r²SCAN run on Y3Ir2Ge3 [Cmcm] finished: total magnetic moment per atom = 0.00 μB per atom
r²SCAN run on monoclinic La2Be2O5 (lanthanum beryllate) [C2/c] finished: shear modulus = 82 GPa, elastic modulus = 210 GPa
r²SCAN run on tetragonal barium platinum scandium oxide (BaPtSc2O5) [P4/mbm] finished: average volume per atom = 12.5 Å³/atom
r2SCANh run on monoclinic potassium lanthanum aluminum fluoride (KLaAlF7) [P21] finished: calculated energy band gap = 8.79 eV
r²SCAN run on KSc(SO4)2 [P-3] finished: total magnetic moment per atom = 0.00 μB per atom
r2SCAN+rVV10 run on monoclinic platinum chromium oxide (PtCr2O8) [C2/m] finished: mass density = 5.14 g/cm3, energy above the lowest-energy combination of other phases = 26 meV/atom, cohesive energy Ec = 4.70 eV per atom
r2SCANh run on tetragonal barium hafnium nitride (BaHfN2) [P4/nmm] finished: calculated direct gap Eg^dir = 2.35 eV, calculated fundamental gap including spin–orbit effects = 2.25 eV, mass density = 7.99 g/cm3, energy above the lowest-energy combination of other phases = -118 meV/atom; vs measured: smallest direct gap = 2.18 eV (298 K, diffuse reflectance), band gap = 2.17 eV (polycrystal, optical absorption edge)
HSE06 run on rhombohedral Cr2O3 (chromia) [R-3c] finished: calculated direct gap Eg^dir = 4.56 eV; vs measured: Cr2O3 (corundum, R-3c): smallest direct gap = 3.2 eV (film, 300 K, UV-Vis-IR absorption)
PBE run on B20 CrGe [P213] finished: formation enthalpy = 0.02 eV per atom
r²SCAN run on Mg2Mn3CrO8 [C2/m] finished: total magnetic moment per atom = 0.07 μB per atom
r²SCAN run on Zr3Ir [I-42m] finished: formation enthalpy = -0.57 eV per atom
HSE06 run on tetragonal strontium platinum titanium oxide (Sr2PtTiO6) [I4/m] finished: calculated direct gap Eg^dir = 2.66 eV, mass density = 7.14 g/cm3, energy above the lowest-energy combination of other phases = 5 meV/atom
r²SCAN run on NaIr4Ga2 [P42/mnm] finished: mass density = 13.59 g/cm3, cohesive energy Ec = 5.18 eV per atom, density of states at the Fermi level = 0.73 per eV per atom
r²SCAN run on cubic Li-Mg-Hg compound Li2MgHg [F-43m] finished: total magnetic moment per atom = 0.00 μB per atom
PBE run on cubic Re-Mn compound ReMn3 [Pm-3n], without spin polarization finished: B0 = 296 GPa
r²SCAN run on cubic sodium thallium scandium fluoride (NaTl2ScF6) [Fm-3m] finished: high-frequency dielectric constant ε∞ (r2SCAN) = 2.88
r2SCAN+U run on CaMnTc2O6 [Pmc21] finished: highest magnetic moment on any atom = 4.21 Bohr magnetons, saturation magnetisation μ_0M_s = 0.00 T, lowest energy among non-FM spin configurations, referenced to FM = -173 meV per magnetic atom
r2SCAN+rVV10 run on hexagonal barium tantalum sulfide (Ba3TaS5) [P63/mcm] (remark: the magnetic order is undecided) finished: highest magnetic moment on any atom = 0.57 Bohr magnetons, saturation magnetisation μ_0M_s = 0.00 T, magnitude of the spin polarization at the Fermi level = 0.0 %, lowest energy among non-FM spin configurations, referenced to FM = 0.0 meV per magnetic atom
r2SCAN+U run on triclinic iron aluminum molybdenum oxide (Fe2AlMoO6) [P1] finished: highest magnetic moment on any atom = 3.86 Bohr magnetons, saturation magnetisation μ_0M_s = 0.79 T, lowest energy among non-FM spin configurations, referenced to FM = 28 meV per magnetic atom
HSE06 run on Rb2SbBrCl4 [Cm] finished: calculated energy band gap = 3.92 eV
r2SCAN, quasi-harmonic to first order run on A-type lanthanum oxide finished: αV/3 at 300 K (r2SCAN) = 13.2 ppm/K, linear thermal expansivity α averaged from 300 K to 1000 K using the r2SCAN meta-GGA = 14.1 ppm/K, r2SCAN-calculated mean Grüneisen constant at 300 K = 2.08; vs measured: linear thermal expansion coefficient = 11.9 10⁻⁶/K (298 to 1053 K)
r²SCAN run on rhombohedral cesium indium hydride (Cs3InH6) [R-3m] finished: energy above the lowest-energy combination of other phases = 34 meV/atom
r2SCAN+rVV10 run on monoclinic thallium copper platinum oxide (TlCuPt2O4) [C2/m] finished: mass density = 11.07 g/cm3, cohesive energy Ec = 4.49 eV per atom
r2SCAN+rVV10 run on hexagonal lutetium tin telluride (Lu2SnTe4) [P63/mmc] finished: formation enthalpy = -1.07 eV per atom